Calculated properties

DFT-PBE predicts that ordered AlP0.5As0.5 (space group Cm) (under biaxial strain of +1.6% in the (001) plane) has a lattice constant a of 6.993 Å, a lattice constant b of 12.12 Å, a lattice constant c of 6.846 Å, a density of 2.919 g/cm³, a mean distance to the nearest neighbour of 2.423 Å and a shortest distance from P to its first shell of neighbours of 2.398 Å.

DFT-PBE gives AlCoPtNi (space group Pmmm) a formation energy of -0.47 eV per atom.

HSE06@PBE gives ordered MgS0.5Se0.375Te0.125 (space group P3m1) (+2.25% biaxial strain in (0001), no Poisson relaxation) a computed band gap of 2.02 eV.

PET-OMAD-S+D3(BJ) (machine-learned potential) predicts that HfZr2SnS8 (space group C2/m) has a volume of 21.4 Å³ per atom.

DFT-PBEsol gives ScGeSe2I (space group I-4m2) (under biaxial strain of -2.4% in the (001) plane) a lattice constant a of 4.113 Å, a lattice constant c of 16.80 Å, a density of 4.701 g/cm³, a mean distance to the nearest neighbour of 2.649 Å, a shortest distance from Se to its first shell of neighbours of 2.544 Å and a longest distance from Se to its first shell of neighbours of 2.704 Å.

DFT-PBE predicts that Zr3Ta3Sb4 (space group Amm2) has a density of 10.16 g/cm³, a mean distance to the nearest neighbour of 2.875 Å, a lattice constant a of 3.535 Å, a lattice constant b of 10.92 Å, a lattice constant c of 11.04 Å and a mean distance from the Sb site to its first shell of neighbours of 3.004 Å.

DFT-PBEsol predicts that manganese disulfide (MnS2) (space group Pa-3) (ferromagnetic order) has a volume of 13.4 Å³ per atom.

TPSS predicts that a sheet of CdBr2 (on the lattice of HgBr2) (remark: doubtful) has a hole mass (harmonic mean over directions) of 1.724 m_e.

PBE+D3(BJ) predicts that AlIn3N2As2 (space group Pm) (-2.25% uniaxial strain along [100]) has a volume of 19.1 Å³ per atom.

vdW-DF-C09 predicts that β-copper monoselenide (under biaxial strain of -0.8% in the (001) plane) has a density of states within about 0.4 eV of the Fermi level of 0.375 states/eV per atom, an energy relative to the unstrained cell of 1.290 meV/atom and a mean in-plane stress, positive in tension of -1.562 GPa.

HSEsol gives Zn2GaIn3O8 (space group R-3m) a computed smallest direct gap of 3.015 eV.

DFT-PBEsol predicts that Li2NF (space group P-6m2) (at 15 gigapascals) has a lattice constant a of 2.858 Å, a lattice constant c of 8.404 Å, a density of 2.619 g/cm³, a mean distance to the nearest neighbour of 1.773 Å, a shortest distance from F to its first shell of neighbours of 1.956 Å and a longest distance from F to its first shell of neighbours of 2.030 Å.

SevenNet-l3i5 (machine-learned potential) gives wurtzite Si0.5Ge0.5 a bulk modulus of 72 GPa.

GW (G0W0@PBE) gives hafnia (HfO2) (space group P4_2/nmc) (under biaxial strain of +1.6% in the (001) plane) a computed smallest direct gap of 6.148 eV. In experiments on unstrained HfO2 (monoclinic, P21/c), the smallest direct gap is 5.61 eV (powder, 300 K, diffuse reflectance).

PET-OMat-S (machine-learned potential) gives W7Ru (space group P-4m2) a lowest optical phonon at the zone centre (negative if imaginary) of 90.11 cm⁻¹.

DFT-PBEsol predicts that K5AuAs2 (space group P63/mmc) (+1.6% biaxial strain in the (10-10) plane, other dimensions held) has a mean distance to the nearest neighbour of 3.009 Å, a shortest distance from As to its first shell of neighbours of 2.484 Å and a longest distance from As to its first shell of neighbours of 2.484 Å.

PET-OMat-S (machine-learned potential) predicts that ordered PbHf0.5Zr0.5O3 (space group I4mm) (+2% biaxial strain in (110), no Poisson relaxation) has an energy relative to the unstrained cell of 9.534 meV/atom and a mean in-plane stress, positive in tension of 4.817 GPa.

DFT-PBEsol gives MgGeN2 (space group R3m) (+1.6% biaxial strain in the (0001) plane, other dimensions held) (remark: without LO-TO splitting) a highest zone-center phonon of 800 cm⁻¹.

MACE-MPA-0 (machine-learned potential) predicts that MnFe2Co4Ni5 (space group Pmm2) has a shear modulus (Hill average) of 90.94 GPa and a Young's modulus (Hill average) of 233.2 GPa.

DFT (LDA) predicts that lanthanum yttrium oxide (LaYO3) (space group Cm) has a computed band gap of 3.21 eV.

rVV10 gives Sc2Ge2Te5 (space group P-3m1) an electron effective mass of 0.52 electron masses.

PBEsol+D3 predicts that hexagonal zinc telluride (space group P6_3mc) has a shear modulus (Hill average) of 21.46 GPa, a Young's modulus (Hill average) of 57.41 GPa, an elastic constant C11 of 92.03 GPa, an elastic constant C12 of 49.12 GPa and an elastic constant C13 of 36.62 GPa. In the lab, ZnTe (F-43m) shows a shear modulus of 23.5 GPa and a Young's modulus of 61.3 GPa (bulk sample, nanoindentation).

HSE06@PBE predicts that GeZrO4 (space group P-4m2) has a computed smallest direct gap of 2.342 eV.

PBEsol+D3 predicts that magnesium sulphide (MgS) (space group P6_3mc) (uniaxial strain ∥ [1-100]: -1.5%) has a volume of 22.4 Å³ per atom. When unstrained MgS (Fm-3m) is measured, the volume is 17.61 Å³/atom (diffraction).

BLYP predicts that RuVO4 (space group Cmmm) has a lowest optical phonon at the zone centre (negative if imaginary) of -302.3 cm⁻¹.

DFT-PBEsol gives Ag2In3 (space group C2/m) a volume of 21.1 Å³ per atom.

DFT-PBE gives TaWMoP3 (space group P-6m2) a computed band gap of 0.00 eV.

RPBE gives ordered AlSb0.5As0.5 (space group P-4m2) a shear modulus (Hill average) of 33.30 GPa, a Young's modulus (Hill average) of 82.78 GPa, an elastic constant C11 of 103.8 GPa, an elastic constant C12 of 19.40 GPa and an elastic constant C13 of 37.93 GPa.

DFT-PBEsol gives SbFeSe3 (space group R3c) a volume of 22.1 Å³ per atom.

PBE+D3(BJ) gives hafnium disulphide (HfS2) (space group P-3m1) (lattice fixed to that of HfSe2) a lowest optical phonon at the zone centre (negative if imaginary) of 137.6 cm⁻¹.

DFT-PBE predicts that Ti6BiSb (space group P-6m2) has a volume of 18.2 Å³ per atom.

DFT-PBE gives ordered Rb3P0.5As0.5 (space group P-6m2) a volume of 43.6 Å³ per atom.